Ti3NbAl2C2 (space group P3m1); LDA; bulk modulus: 164 GPa
Zr3NbC4 (space group R-3m); r2SCAN+rVV10; shear modulus: 190 GPa; Young's modulus: 456 GPa
TaOsSi (space group P-62m); r2SCAN; net magnetic moment: 0.00 μB per atom
SrGdBi (space group I4/mmm); LDA; formation energy: -0.80 eV per atom
Cu2MoO4 (space group P-1); DD-r2SCANH with spin-orbit coupling; excess of the least direct gap over the band gap by DD-r2SCANH: 0.04 eV
HfRhCu2 (space group I4/mmm); r2SCAN; bulk modulus: 180 GPa
W5Mo3 (space group P4/mmm), (214)-oriented surface; r2SCAN; work function: 4.19 eV
Zn8Ga16Ge7N32Po (space group I-42m); r2SCANh; calculated band gap with spin-orbit coupling: 1.52 eV; density: 6.32 g/cm³; energy above competing phases: 89 meV/atom
2H-tungsten diselenide; vdW-DF-cx; calculated band gap of a free layer: 1.65 eV
La5PtSe4 (space group I4/mmm); HSE06; formation energy: -1.99 eV per atom
GdBiTe3 (space group R3m); r2SCAN+rVV10; shear modulus: 19 GPa; Young's modulus: 47 GPa
strontium gallate (space group P21/c); a learned potential, on slabs that it relaxed and DFT didn't; mean surface energy of the equilibrium shape, from slabs that a learned potential relaxed and DFT didn't: 1.36 J/m²; share of the equilibrium shape on its main form of face, from slabs that a learned potential relaxed and DFT didn't: 22 %; flatness of the equilibrium shape, from slabs that a learned potential relaxed and DFT didn't: 1.15; elongation of the equilibrium shape, from slabs that a learned potential relaxed and DFT didn't: 1.07; sphericity of the equilibrium shape, from slabs that a learned potential relaxed and DFT didn't: 0.955
ZnIn2GeN4 (space group Pc); r2SCAN; bulk modulus: 159 GPa
Ca16Sn15AsO48 (space group P-1); r2SCANh (remark: the magnetic order is undecided); largest atomic moment: 0.18 μB; magnetisation: 0.01 T
double perovskite La2ZnPtO6; a hybrid's calculation of manganese's light (HSE06 ΔSCF on r2SCAN+U's structure, scaled to measurement); energy of Mn²⁺'s emission: 1.51 eV
orthorhombic nickel germanide; PBEsol; shear modulus: 69 GPa; Young's modulus: 180 GPa
BaAlH5 (space group Pna21); r2SCAN; bulk modulus: 40 GPa
Dy2SbSe (space group Pmmn); r2SCAN+rVV10; elongation of the equilibrium shape: 1; flatness of the equilibrium shape: 1.023; mean surface energy of the equilibrium shape: 0.71 J/m²; formation energy of a 5 nm particle: -1.555 eV per atom; sphericity of the equilibrium shape: 0.81
LiGe2N3 (space group Cmc21); r2SCAN; formation energy: -0.45 eV per atom
TlCu3S2 (space group C2/m); r2SCAN+rVV10; calculated band gap: 0.54 eV
CsAsTeO6 (space group P312), (10-12)-oriented surface; r2SCAN; surface energy: 0.49 J/m²
ureyite (NaCrSi2O6), ion: Cu, by: interstitial, directions: 1; r2SCAN (on a learned potential's structures, which DFT didn't relax again where its forces were small, with any size correction from that potential's own relaxations); migration barrier for interstitial Cu along the easiest path: 1.156 eV
Sc8NiIn23 (space group P4/mmm), Ni at infinite dilution; r2SCAN; heat of solution of the dopant: 0.09 eV; heat of solution of the dopant at saturation: 0.54 eV; change of volume by one atom of the dopant: -20.5 Å³; binding energy of the dopant with a vacancy: 0.04 eV
Zr4GaC2 (space group Cmcm), F at infinite dilution; PBEsol; heat of solution of F on C's site: -3.85 eV; heat of solution of F on C's site at saturation: 0.84 eV; change of volume by one atom of F on C's site: 1.9 Å³